compound; symmetry; case; functional; remark; result; expt.
HfTaSe4; -; isolated sheet, +2% uniaxial strain in its plane, at right angles to a shortest lattice vector, other dimensions held; PBE; -; "mean distance to the nearest neighbour 2.638 Å; height between the outermost atoms 3.225 Å; shortest distance from Ta to its first shell of neighbours 2.630 Å; longest distance from Ta to its first shell of neighbours 2.631 Å"; -
Pb; Fm-3m; -; PBEsol; -; volume 30.0 Å³/atom; volume = 30.32 Å³/atom (diffraction)
CoZn4O5; P3m1; -; PBE+U; -; largest spin moment on one atom 2.700 μB; -
Sc2YInO6; Cm; -; PBEsol; -; mean distance from the Y site to its 4 nearest neighbours 2.169 Å; -
Ba2CaTi3O9; P-3m1; on the lattice of Ba2SrTi3O9; PBEsol; doubtful; hole mass (harmonic mean over directions) 1.153 m_e; -
ZrGeO4; Cmmm; -; PW91; -; hole mass (harmonic mean over directions) 1.729 m_e; -
GeSi2O6; C222; +1.5% uniaxial strain along [010]; PBEsol; -; "energy relative to the unstrained cell 0.727 meV/atom; uniaxial stress, positive in tension 1.284 GPa"; -
La2ScAl3O9; Cmmm; -; PBE; -; "lattice constant a 5.324 Å; lattice constant b 15.90 Å; lattice constant c 3.762 Å; density 5.712 g/cm³; mean distance to the nearest neighbour 2.016 Å"; -
CoAg2Al; P3m1; at 5 GPa; EAM (force field); -; volume 14.9 Å³/atom; -
InSc2AlN4; P2/m; -; PBEsol; -; electron effective mass 0.48 m_e; -
Ti2VWMn4; R-3m; -; AM05; -; computed band gap 0.00 eV; -
Sr2TiSnO6; I4/m; -; PBEsol; -; electron effective mass 0.60 m_e; -
Ge3Si3N8; P31c; -; revPBE; -; computed smallest direct gap 3.801 eV; -
Pb2SnZrO6; P4/mmm; -; PBE; doubtful; hole mass (harmonic mean over directions) 0.480 m_e; -
Sc4InN5; I4/mmm; -0.75% biaxial strain in the (001) plane; PBE; -; computed band gap 0.22 eV; -
La2TaNbO8; C2; -; MACE-MPA-0 (machine-learned potential); without LO-TO splitting; highest zone-center phonon 764 cm-1; -